Calculated properties

According to DFT (r2SCAN), alpha-rhodium sesquioxide (temperature: 600 K) has a lattice thermal conductivity (a) of 27 W/(m K), a lattice thermal conductivity (b) of 27 W/(m K) and a lattice thermal conductivity (c) of 27 W/(m K).
At the DFT (r2SCAN) level, PbZrO4 in I41md (at 600 K) shows a lattice thermal conductivity of 4.9 W/(m K), an isotopically pure lattice thermal conductivity of 4.9 W/(m K), a lattice thermal conductivity in 100 nm grains of 3.9 W/(m K), a lattice thermal diffusivity of 1.7 mm²/s, an isochoric heat capacity of 2.89 MJ/(m³ K) and a heat capacity weighted anharmonic linewidth percent of frequency of 4.8.
At the r2SCAN+rVV10 level, In2GeSe in I-42d (temperature: 300 K) shows a lattice thermal conductivity (a) of 6.5 W/(m K), a lattice thermal conductivity (b) of 6.5 W/(m K) and a lattice thermal conductivity (c) of 6.2 W/(m K).
At the DFT (r2SCAN) level, Mg3Al14O24 in Cm (temperature: 600 K) shows a lattice thermal conductivity (a) of 8.9 W/(m K), a lattice thermal conductivity (b) of 11 W/(m K) and a lattice thermal conductivity (c) of 8.5 W/(m K).
At the r2SCAN+U level, nickel(II) oxalate in P21/c (temperature: 300 K) shows a lattice thermal conductivity (a) of 13 W/(m K), a lattice thermal conductivity (b) of 5.2 W/(m K) and a lattice thermal conductivity (c) of 7.0 W/(m K).
According to DFT (r2SCAN), CaLaNS in R3m (at 300 K) has a lattice thermal conductivity (a) of 5.4 W/(m K), a lattice thermal conductivity (b) of 5.4 W/(m K) and a lattice thermal conductivity (c) of 4.7 W/(m K).
At the r2SCAN+rVV10 level, molybdenum sulfide selenide in P-3m1 (temperature: 600 K) shows a lattice thermal conductivity of 22 W/(m K), an isotopically pure lattice thermal conductivity of 23 W/(m K), a lattice thermal conductivity in 100 nm grains of 13 W/(m K), a lattice thermal diffusivity of 11 mm²/s, an isochoric heat capacity of 2.07 MJ/(m³ K) and a heat capacity weighted anharmonic linewidth percent of frequency of 0.53.
According to r2SCAN+rVV10, monoclinic germanium arsenide (temperature: 300 K) has a lattice thermal conductivity (a) of 5.1 W/(m K), a lattice thermal conductivity (b) of 29 W/(m K) and a lattice thermal conductivity (c) of 6.9 W/(m K).
At the r2SCAN+rVV10 level, Ba3ThSe7 in Imm2 (temperature: 600 K) shows a lattice thermal conductivity (a) of 0.92 W/(m K), a lattice thermal conductivity (b) of 0.80 W/(m K) and a lattice thermal conductivity (c) of 0.71 W/(m K).
According to DFT (r2SCAN), CaRh2O4 in Fd-3m (temperature: 600 K) has a lattice thermal conductivity of 9.3 W/(m K), an isotopically pure lattice thermal conductivity of 9.4 W/(m K), a lattice thermal conductivity in 100 nm grains of 6.3 W/(m K), a lattice thermal diffusivity of 3.0 mm²/s, an isochoric heat capacity of 3.08 MJ/(m³ K) and a heat capacity weighted anharmonic linewidth percent of frequency of 1.7.
According to DFT (r2SCAN), Ca4SiN4 in P21/c (at 600 K) has a lattice thermal conductivity of 2.0 W/(m K), an isotopically pure lattice thermal conductivity of 2.1 W/(m K), a lattice thermal conductivity in 100 nm grains of 1.8 W/(m K), a lattice thermal diffusivity of 0.79 mm²/s, an isochoric heat capacity of 2.59 MJ/(m³ K) and a heat capacity weighted anharmonic linewidth percent of frequency of 4.1.
At the DFT (r2SCAN) level, Ca5MgS6 in C2/m (temperature: 300 K) shows a lattice thermal conductivity of 8.4 W/(m K), an isotopically pure lattice thermal conductivity of 8.5 W/(m K), a lattice thermal conductivity in 100 nm grains of 5.5 W/(m K), a lattice thermal diffusivity of 4.9 mm²/s, an isochoric heat capacity of 1.72 MJ/(m³ K) and a heat capacity weighted anharmonic linewidth percent of frequency of 1.4.
According to DFT (r2SCAN), Sr3YRhO6 in R-3c (temperature: 300 K) has a lattice thermal conductivity of 6.0 W/(m K), an isotopically pure lattice thermal conductivity of 6.0 W/(m K), a lattice thermal conductivity in 100 nm grains of 4.4 W/(m K), a lattice thermal diffusivity of 2.5 mm²/s, an isochoric heat capacity of 2.42 MJ/(m³ K) and a heat capacity weighted anharmonic linewidth percent of frequency of 1.6.
According to DFT (r2SCAN), Gd3AlCrS7 in P1 (at 600 K) has a lattice thermal conductivity (a) of 0.88 W/(m K), a lattice thermal conductivity (b) of 0.67 W/(m K) and a lattice thermal conductivity (c) of 0.68 W/(m K).
At the DFT (r2SCAN) level, In2O(PO4) in P-1 (temperature: 600 K) shows a lattice thermal conductivity of 2.1 W/(m K), an isotopically pure lattice thermal conductivity of 2.1 W/(m K), a lattice thermal conductivity in 100 nm grains of 1.7 W/(m K), a lattice thermal diffusivity of 0.70 mm²/s, an isochoric heat capacity of 2.94 MJ/(m³ K) and a heat capacity weighted anharmonic linewidth percent of frequency of 4.5.
At the DFT (r2SCAN) level, Li3PS4 in Pmn21 (at 600 K) shows a lattice thermal conductivity of 2.1 W/(m K), an isotopically pure lattice thermal conductivity of 2.1 W/(m K), a lattice thermal conductivity in 100 nm grains of 1.7 W/(m K), a lattice thermal diffusivity of 1.1 mm²/s, an isochoric heat capacity of 2.00 MJ/(m³ K) and a heat capacity weighted anharmonic linewidth percent of frequency of 5.3.
At the DFT (r2SCAN) level, LuCuO2 in R-3m (temperature: 300 K) shows a lattice thermal conductivity (a) of 19 W/(m K), a lattice thermal conductivity (b) of 19 W/(m K) and a lattice thermal conductivity (c) of 22 W/(m K).
At the DFT (r2SCAN) level, SrWN3 in P1 (at 600 K) shows a lattice thermal conductivity of 3.4 W/(m K), an isotopically pure lattice thermal conductivity of 3.4 W/(m K), a lattice thermal conductivity in 100 nm grains of 2.7 W/(m K), a lattice thermal diffusivity of 1.3 mm²/s, an isochoric heat capacity of 2.62 MJ/(m³ K) and a heat capacity weighted anharmonic linewidth percent of frequency of 3.1.
At the DFT (r2SCAN) level, α-YDS (temperature: 300 K) shows a lattice thermal conductivity of 2.1 W/(m K), an isotopically pure lattice thermal conductivity of 2.1 W/(m K), a lattice thermal conductivity in 100 nm grains of 1.9 W/(m K), a lattice thermal diffusivity of 0.89 mm²/s, an isochoric heat capacity of 2.36 MJ/(m³ K) and a heat capacity weighted anharmonic linewidth percent of frequency of 2.2. In experiments on Y2Si2O7 (C2/m), the thermal conductivity is 5.4 W/(m K) (295 K).
According to r2SCAN+rVV10, NpOCl4 in I4/m (temperature: 300 K) has a lattice thermal conductivity (a) of 0.65 W/(m K), a lattice thermal conductivity (b) of 0.65 W/(m K) and a lattice thermal conductivity (c) of 5.0 W/(m K).
At the DFT (r2SCAN) level, CsAlF4·2H2O in C2/c (at 300 K) shows a lattice thermal conductivity (a) of 1.3 W/(m K), a lattice thermal conductivity (b) of 0.81 W/(m K) and a lattice thermal conductivity (c) of 1.2 W/(m K).
At the r2SCAN+rVV10 level, PbS in Pnma (at 300 K) shows a lattice thermal conductivity (a) of 0.84 W/(m K), a lattice thermal conductivity (b) of 2.3 W/(m K) and a lattice thermal conductivity (c) of 2.2 W/(m K). Experiment gives PbS (Fm-3m) a thermal conductivity of 3 W/(m K) (300 K, less the electrons' part, quoted experimental lattice conductivity). Experiment gives PbS (galena, Fm-3m) a thermal conductivity of 2.3 W/(m K).
According to DFT (r2SCAN), RbGdW2O8 in C2/c (temperature: 300 K) has a lattice thermal conductivity (a) of 2.6 W/(m K), a lattice thermal conductivity (b) of 2.5 W/(m K) and a lattice thermal conductivity (c) of 3.4 W/(m K).
According to DFT (r2SCAN), ordered In2.5Ga0.5S4 in I-4 (temperature: 300 K) (remark: metallic, and in good metals electrons carry most of the heat; the lattice part leaves out scattering by electrons, so may be too high) has a lattice thermal conductivity of 0.59 W/(m K), an isotopically pure lattice thermal conductivity of 0.59 W/(m K), a lattice thermal conductivity in 100 nm grains of 0.56 W/(m K), a lattice thermal diffusivity of 0.36 mm²/s, an isochoric heat capacity of 1.65 MJ/(m³ K) and a heat capacity weighted anharmonic linewidth percent of frequency of 7.9.
According to r2SCAN+rVV10, Ca8Bi3Sb3 in C2 (at 300 K) (remark: metallic, and in good metals electrons carry most of the heat; the lattice part leaves out scattering by electrons, so may be too high) has a lattice thermal conductivity of 1.0 W/(m K), an isotopically pure lattice thermal conductivity of 1.0 W/(m K), a lattice thermal conductivity in 100 nm grains of 0.80 W/(m K), a lattice thermal diffusivity of 0.77 mm²/s, an isochoric heat capacity of 1.31 MJ/(m³ K) and a heat capacity weighted anharmonic linewidth percent of frequency of 2.7.
According to r2SCAN+rVV10, yttrium sesquitelluride in Fddd (temperature: 300 K) has a lattice thermal conductivity (a) of 2.8 W/(m K), a lattice thermal conductivity (b) of 3.1 W/(m K) and a lattice thermal conductivity (c) of 2.8 W/(m K).
According to DFT (r2SCAN), Ho2Be2SiO7 in P-421m (at 600 K) has a lattice thermal conductivity of 3.9 W/(m K), an isotopically pure lattice thermal conductivity of 3.9 W/(m K), a lattice thermal conductivity in 100 nm grains of 2.8 W/(m K), a lattice thermal diffusivity of 1.1 mm²/s, an isochoric heat capacity of 3.49 MJ/(m³ K) and a heat capacity weighted anharmonic linewidth percent of frequency of 3.6.
According to r2SCAN+rVV10, defect chalcopyrite HgGa2Se4 in I-4 (at 300 K) has a lattice thermal conductivity of 2.1 W/(m K), an isotopically pure lattice thermal conductivity of 2.2 W/(m K), a lattice thermal conductivity in 100 nm grains of 1.1 W/(m K), a lattice thermal diffusivity of 1.4 mm²/s, an isochoric heat capacity of 1.54 MJ/(m³ K) and a heat capacity weighted anharmonic linewidth percent of frequency of 1.7.
According to DFT (r2SCAN), Rb2PdF4 in P4/mmm (temperature: 300 K) has a lattice thermal conductivity (a) of 1.0 W/(m K), a lattice thermal conductivity (b) of 1.0 W/(m K) and a lattice thermal conductivity (c) of 1.1 W/(m K).
At the DFT (r2SCAN) level, CuScSe2 in C2/m (at 300 K) shows a lattice thermal conductivity (a) of 2.8 W/(m K), a lattice thermal conductivity (b) of 3.9 W/(m K) and a lattice thermal conductivity (c) of 2.8 W/(m K).
According to DFT (r2SCAN), kotoite-type cadmium orthoborate (temperature: 600 K) has a lattice thermal conductivity (a) of 2.0 W/(m K), a lattice thermal conductivity (b) of 2.1 W/(m K) and a lattice thermal conductivity (c) of 1.7 W/(m K).
According to r2SCAN+rVV10, Mg4MnSe5 in I-4 (temperature: 300 K) has a lattice thermal conductivity (a) of 16 W/(m K), a lattice thermal conductivity (b) of 16 W/(m K) and a lattice thermal conductivity (c) of 15 W/(m K).